Q: What does DFT (PBEsol) give for indium(III) phosphate (I4_1/amd)?
A: The calculated band gap is 3.10 eV.
In the lab, InPO4 (orthorhombic, Cmcm) shows a band gap of 4.5 eV.

Task: estimate the DFT (PBEsol) result for C15 Co2Zr.
Answer: V/N 13.1 Å^3/atom
Experiment gives it a volume of 13.89 Å³/atom (diffraction).

Q: What does DFT (r2SCAN) give for Cd4BeS2Se3 (R3m)?
A: The m_e* is 0.14 m₀.

Task: estimate the PET-OMat-S (machine-learned potential) result for Al2Co3B2 (Cmmm).
Answer: shear modulus (VRH average) 93.31 GPa, E_Hill 240.5 GPa, isotropic Poisson ratio (VRH) 0.289, aggregate compressional wave velocity V_P 7.178 km/s, shear sound speed (polycrystalline) 3.912 km/s and Debye temperature from elastic constants 606.7 K

Task: estimate the r2SCAN+SOC result for ScTi3 (Cmcm).
Answer: DOS within ~0.2 eV of E_F 0.823 states/eV per atom

Q: What does DFT (r2SCAN) give for AgLaOSe (P4/nmm) (-1% uniaxial strain along [001])?
A: The V/N is 20.0 Å^3/atom.

Task: estimate the DFT (r2SCAN) result for BaZrRhAl (F-43m).
Answer: V/N 20.9 Å^3/atom

Task: estimate the hybrid DFT (HSE06) result for Al4In3Sb7 (R3m).
Answer: calculated band gap 1.17 eV

Q: What does PET-OMAD-S (machine-learned potential) give for LaFe2Ge2 (I4/mmm) (remark: without LO-TO splitting)?
A: The top zone-centre optical mode is 301 cm⁻¹.

Task: estimate the DFT (LDA) result for IrZn2 (Fm-3m).
Answer: DOS within ~0.2 eV of E_F 0.355 states/eV per atom and avg. Fermi velocity v_F 6.779 10⁵ m/s

Task: estimate the SevenNet-0 (machine-learned potential) result for ZnMgCdTe3 (Cm).
Answer: mixing energy relative to CdZn2Te3 and CdMg2Te3 in the Imm2 structure 0.536 meV per atom

Task: estimate the DFT (PBEsol) result for In4AlAs4Sb (R3m) (+0.75% shear strain between [1-100] and [11-20]).
Answer: lowest zone-centre optic mode frequency (negative when imaginary) 30.12 cm⁻¹

Q: What does DFT (PBEsol) give for InHgPTe (R3m) (-1.5% biaxial strain in the (10-10) plane)?
A: The V/N is 29.0 Å^3/atom.

Task: estimate the optPBE-vdW result for CuZnSb (Cmcm).
Answer: V/N 20.2 Å^3/atom

Q: What does DFT (r2SCAN) give for Ga5InP6 (R3)?
A: The lowest zone-centre optic mode frequency (negative when imaginary) is 74.09 cm⁻¹.

Task: estimate the PET-MAD-S 1.6 (machine-learned potential) result for MgCd3Te3S (Cm).
Answer: incompressibility 42 GPa

Task: estimate the DFT (LDA) result for antiperovskite TlSc3C.
Answer: calculated band gap 0.00 eV

Task: estimate the DFT (PBEsol) result for AlKCs2Cl6 (Fm-3m).
Answer: calculated E_g (direct) 4.690 eV

Task: estimate the PET-MAD-S 1.6 (machine-learned potential) result for Ga2TiIn (P4/mmm).
Answer: incompressibility 84 GPa

Q: What does DFT (PBEsol) give for YRh2Sn (I4/mmm) (+3% shear strain between [110] and [001]) (remark: without LO-TO splitting)?
A: The top zone-centre optical mode is 213 cm⁻¹.

Q: What does DFT (r2SCAN) give for SnZnSSe (P2/m)?
A: The average bond length from Zn to its 6 closest atoms is 2.660 Å.

Task: estimate the DFT (r2SCAN) result for NbAl (P63/mmc).
Answer: resistivity ρ at 300 K 17.7 μΩ·cm

Task: estimate the MS-PBEl result for GaInAg2Se2Te2 (C2).
Answer: V/N 29.6 Å^3/atom

Q: What does LDA+U give for Al2Mg2Se3Te2 (P-3m1)?
A: The m_e* is 0.29 m₀.